Computed values

DFT-PBE predicts that Cs2RbF3 (I4/mmm) (biaxially strained by +2.4% in the (110) plane) has a lowest optical phonon at the zone centre (negative if imaginary) of 35.68 cm⁻¹ and a mean electronic relative permittivity of 2.186.

In the lab, unstrained LiCl (Fm-3m) shows an electronic permittivity of 2.8 (square of refractive index) and a refractive index of 1.662 (at 589.3 nm, immersion method). DFT-PBEsol predicts that rock-salt lithium chloride (Fm-3m) (biaxially strained by -2% in the (001) plane) has a lowest optical phonon at the zone centre (negative if imaginary) of 164.4 cm⁻¹, a mean electronic relative permittivity of 3.105, a long-wavelength refractive index (mean over directions) of 1.762 and a birefringence (extraordinary less ordinary index) of 0.006.

SCAN gives rock-salt NbC (Fm-3m) (+1.6% biaxial strain in the (001) plane) a lowest optical phonon at the zone centre (negative if imaginary) of 455.9 cm⁻¹.

CHGNet 0.3.0 (machine-learned potential) predicts that C2Si (P3m1) (biaxially strained by -3.6% in the (0001) plane) has a lowest optical phonon at the zone centre (negative if imaginary) of 201.4 cm⁻¹.